We ran DFT (LDA) on hcp Cu and found that its V/N is 11 Å³ per atom. Measurements on Cu (Fm-3m) find a volume of 11.81 Å³/atom (diffraction). When CuBi2S3F (space group P21/m) (+2% uniaxial strain along [010], other dimensions held) is calculated with r2SCAN0 (remark: doubtful), the theoretical minimum direct energy gap is 1.560 eV. When Bi$_{2}$GaPb (space group Fm$\bar{3}$m, no. 225) (on the lattice of GaSnBi2) is calculated with HSE12s+SOC (remark: doubtful), the DOS near E$_{F}$ (about ±0.2 eV) is 0.474 states/eV per atom and the mean Fermi velocity ⟨v$_{F}$⟩ is 9.607 10⁵ m/s. When TaTi2Cr4Mo (space group Pmmm) is calculated with DFT-PBEsol (remark: without LO-TO splitting), the highest phonon wavenumber at q = 0 (without LO–TO splitting) is 316 cm⁻¹. We ran DFT-r2SCAN on Cu$_{3}$IrPt$_{2}$ (space group Pmmm, no. 47) (remark: without LO-TO splitting) and found that its highest phonon wavenumber at q = 0 (without LO–TO splitting) is 226 cm⁻¹. When hexagonal B$_{2}$Nb (+2.25% shear strain between [1-100] and [11-20]) is calculated with DFT (LDA), the DOS near E$_{F}$ (about ±0.2 eV) is 0.351 states/eV per atom and the mean Fermi velocity ⟨v$_{F}$⟩ is 8.018 10⁵ m/s. We ran r2SCAN+SOC on Mo$_{8}$Nb$_{2}$Ta (space group C2/m, no. 12) (-1% biaxial strain in the (001) plane) and found that its DOS near E$_{F}$ (about ±0.4 eV) is 0.486 states/eV per atom. When AgCuIn$_{4}$Ni$_{6}$ (space group I4/mmm, no. 139) is calculated with LDA (VWN), the DOS near E$_{F}$ (about ±0.4 eV) is 0.557 states/eV per atom.